Cs1 Te3 Y1 Zn1 (No. 63)
functional: HSE06
calculated least direct gap: 2.19 eV
calculated band gap with spin-orbit coupling: 1.93 eV

jeppeite (K2Ti6O13) (C2/m)
functional: HSE06
calculated least direct gap: 4.62 eV
density: 3.59 g/cm³
energy above competing phases: -17 meV/atom
measured: band gap = 3.5 eV (powder), density = 3.3 g/cm³ (single crystal, whiskers)

Mg3 Se2 Te1 (No. 36)
functional: HSE06
calculated least direct gap: 3.44 eV
calculated band gap with spin-orbit coupling: 3.25 eV

MgBe2P2 (P-3m1)
functional: HSE06
calculated least direct gap: 3.51 eV

Bi1 O6 Sr2 Y1 (No. 201)
functional: r2SCANh
calculated least direct gap: 3.91 eV
density: 6.35 g/cm³
energy above competing phases: 32 meV/atom

ZnBe2Te3 (Cc)
functional: HSE06
calculated least direct gap: 3.11 eV
calculated band gap with spin-orbit coupling: 2.43 eV

Mg1 Te3 Zn2 (No. 9)
functional: HSE06+D3
calculated least direct gap: 2.74 eV
calculated band gap with spin-orbit coupling: 2.44 eV
density: 5.13 g/cm³
energy above competing phases: 35 meV/atom

In4 Te3 (No. 58)
functional: HSE06
calculated least direct gap: 0.62 eV
calculated band gap with spin-orbit coupling: 0.57 eV
density: 6.01 g/cm³
energy above competing phases: 22 meV/atom
measured: band gap = 0.46 eV

Ba1 Nb8 O14 (No. 55)
functional: r2SCAN
calculated least direct gap: 0.33 eV

O4 Sn1 Ti1 (No. 65)
functional: HSE06
calculated least direct gap: 3.43 eV
calculated band gap with spin-orbit coupling: 3.43 eV

Rb2Pd3S4 (Fddd)
functional: HSE06
calculated least direct gap: 2.41 eV
calculated band gap with spin-orbit coupling: 2.29 eV

Bi3InSe6 (R3m)
functional: HSE06
calculated least direct gap: 0.98 eV
calculated band gap with spin-orbit coupling: 0.31 eV
measured: Bi1.5In0.5Se3 (alloy, R-3m): band gap = 0.6 eV (film, optical)

Ba3CoO5 (I4/mcm)
functional: HSE06
calculated least direct gap: 2.16 eV
density: 5.92 g/cm³
energy above competing phases: -2 meV/atom

Cu1 Lu1 S3 Sr1 (No. 63)
functional: HSE06
calculated least direct gap: 2.54 eV
density: 5.50 g/cm³
energy above competing phases: -45 meV/atom

Bi2MgSnO6 (P21/c)
functional: HSE06
calculated least direct gap: 4.18 eV

O6 Sc3 V1 (No. 148)
functional: HSE06
calculated least direct gap: 2.90 eV